Calculated properties

Within HSE06@PBE, rhombohedral LaLuO3 (space group No. 167) is found to have a theoretical E_gap of 6.29 eV. Experimentally, LaLuO3 (Pnma) has an optical gap of 5.6 eV (at an unstated temperature, on a single crystal).

trigonal CrMoN2 (space group No. 164) was studied in PBE, where its DOS near E_F (about ±0.2 eV) equals 0.684 states/eV per atom and its ⟨v_F⟩ equals 4.359 10⁵ m/s.

Within LDA, rhombohedral Ni3Se2 (space group R32) (-1% biaxial strain in the (0001) plane) is found to have a volume per atom of 14.2 Å³ per atom. When unstrained Ni3Se2 (R32) is measured, the volume is 15.21 Å³/atom (diffraction).

trigonal MoVS2Se2 (space group No. 156) was studied in r²SCAN+rVV10, where its DOS near E_F (about ±0.2 eV) equals 0.131 states/eV per atom, its degree of spin polarisation around E_F equals -47.89 % and its maximum atom-resolved spin moment equals 1.007 μB.

Within MACE-MPA-0 (machine-learned potential), NbTaC2 (space group P4/mmm) is found to have a B_0 of 362 GPa.

trigonal ordered In0.5Ga0.5Se (space group No. 164) (+1.2% biaxial strain in the (0001) plane) was studied in PET-OMAD-S+D3(BJ) (machine-learned potential), where its volume per atom equals 25.6 Å³ per atom.

Within revPBE, rhombohedral Co3Pt3Ni2 (space group No. 160) is found to have a DOS near E_F (about ±0.2 eV) of 1.215 states/eV per atom, a degree of spin polarisation around E_F of -67.99 % and a maximum atom-resolved spin moment of 1.952 μB.

Within PBEsol, monoclinic ordered GeS0.2Te0.8 (space group No. 8) (+2.4% biaxial strain in the (001) plane) is found to have a theoretical minimum direct band gap of 0.485 eV.

Within r2SCAN, a nanosheet of GeCrTe3 is found to have a maximum atom-resolved spin moment of 3.244 μB.

Within LAK, Al (space group Fm-3m) is found to have a DOS near E_F (about ±0.2 eV) of 0.343 states/eV per atom and a ⟨v_F⟩ of 15.49 10⁵ m/s.

Within r²SCAN+D3(BJ)-ATM, tetragonal TiVO4 (space group No. 119) (started as F222) is found to have a net magnetic moment μ of 0.17 μB/atom.

L12 Ni3Ge (space group No. 221) (at 2 GPa) was studied in PBEsol, where its lattice parameter a equals 3.515 Å, its mass density equals 9.507 g/cm^3, its average nearest-neighbor distance ⟨d_NN⟩ equals 2.486 Å, its distance from nickel to the closest atom in its first coordination shell equals 2.486 Å, its longest center-to-vertex distance in the Ni coordination polyhedron equals 2.486 Å and its volume change equals -0.898 %. Experimentally, Ni3Ge (ordered Cu3Au type, Pm-3m) at ambient pressure has a = 3.57 Å.